With PET-OMAD-S (machine-learned potential), we obtain for NbSiC₂ (R3m, No. 160) a lowest zone-center optical phonon frequency (negative if imaginary) of 139.9 cm⁻¹.

With PET-OMat-S (machine-learned potential), we obtain for AlScIn₂N₄ (I-4m2, No. 119) (remark: without LO-TO splitting) a highest Γ-point phonon frequency of 543 cm⁻¹.

Calculations on RuCuTi2 (P4/mmm) with MACE-MPA-0 (machine-learned potential) yield an elastic stiffness coefficient c44 of 63.85 GPa, a Poisson's ratio (Voigt–Reuss–Hill average) of 0.329, a longitudinal sound velocity vl (polycrystalline) of 5.391 km s⁻¹, a transverse wave speed cT in a polycrystalline solid of 2.721 km s⁻¹ and a Debye temperature (elastic) of 373.0 K.

Calculations on L12 ScAl₃ with DFT (PBE) yield a Poisson's ratio (Voigt–Reuss–Hill average) of 0.182, a longitudinal sound velocity vl (polycrystalline) of 7.732 km s⁻¹, a transverse wave speed cT in a polycrystalline solid of 4.822 km s⁻¹ and a Debye temperature (elastic) of 611.5 K. When ScAl3 (Pm-3m) is measured, the Poisson's ratio is 0.201.

Calculations on LaHg₂ (P6/mmm, No. 191) with DFT (PBEsol) yield a cell volume per atom of 25 Å^3/atom. As measured, it has a volume of 25.83 Å³/atom (diffraction).

Calculations on CsICl2 (R-3m) with TPSS yield a calculated smallest valence-to-conduction band gap at the same k-point of 2.650 eV.

Calculations on cubic BaF₂ (Fm-3m, No. 225) (+2.4% uniaxial strain along [001], other dimensions held) with PET-OMat-S+D3(BJ) (machine-learned potential) yield an energy difference ΔE with respect to the unstrained lattice of 3.286 meV/atom and a tension-positive uniaxial stress of 2.088 GPa.

Calculations on delafossite CuGaO₂ with WC (remark: doubtful: it includes the strain energy of another functional's geometry) yield an E_form of -1.4 eV atom⁻¹.